First-principles data

Co8 Ir15 Zn9 in P-6m2, No. 187
functional: DFT-r2SCAN
modulus of rigidity: 117 GPa
Young's modulus E: 304 GPa

Cs1 F8 Ga4 H3 O4 in Pm, No. 6
functional: DFT-r2SCAN
modulus of rigidity: 55 GPa
Young's modulus E: 137 GPa

Ga3 Nd3 O12 Sc2 in Ia-3d, No. 230
functional: DFT-r2SCAN
modulus of rigidity: 80 GPa
Young's modulus E: 205 GPa

mercury indium selenide in Fd-3m, No. 227
functional: r2SCAN+rVV10
modulus of rigidity: 17 GPa
Young's modulus E: 46 GPa

Cr3 Cs8 O16 Te1 in Pm, No. 6
functional: r2SCAN+U
modulus of rigidity: 11 GPa
Young's modulus E: 29 GPa

titanium(IV) oxide in P21/c, No. 14
functional: DFT-r2SCAN
modulus of rigidity: 104 GPa
Young's modulus E: 270 GPa
experiment: TiO2 (phase not stated): shear modulus = 112 GPa; TiO2 (rutile, P42/mnm): Young's modulus = 290 GPa

hexagonal tungsten monocarbide
functional: DFT-r2SCAN
modulus of rigidity: 296 GPa
Young's modulus E: 715 GPa
experiment: shear modulus = 270 GPa (298 K), Young's modulus = 720 GPa (hexagonal)

As1 Rb1 Se1 Zr1 in R3m, No. 160
functional: DFT-r2SCAN
modulus of rigidity: 30 GPa
Young's modulus E: 74 GPa

ZrAgH in P4/nmm
functional: DFT-r2SCAN
modulus of rigidity: 31 GPa
Young's modulus E: 87 GPa

red copper oxide in P21/m, No. 11
functional: r2SCAN+U+rVV10
modulus of rigidity: 7 GPa
Young's modulus E: 21 GPa
experiment: Cu2O (Cu2O type, Pn-3m): shear modulus = 10.35 GPa (Hill average from single-crystal elastic constants, ultrasonic pulse); Cu2O (Pn-3m): Young's modulus = 30.1 GPa

As1 B2 P1 in Pmc21, No. 26
functional: r2SCAN+rVV10
modulus of rigidity: 156 GPa
Young's modulus E: 352 GPa

LiSr7Ir16O48 in P31m
functional: DFT-r2SCAN
modulus of rigidity: 37 GPa
Young's modulus E: 98 GPa